Simulation summary

WC-type vanadium monocarbide, biaxial ε_∥ = +1%, (0001) plane / LDA / volume per atom 8.9 Å^3/atom; vs expt.: unstrained VC (Fm-3m): volume = 9.14 Å³/atom (diffraction)
Co3Pt2Ni3 (P4mm) / MACE-MPA-0 (machine-learned potential) / frequency of the lowest Γ-point optical mode (negative values denote imaginary frequencies) 97.40 1/cm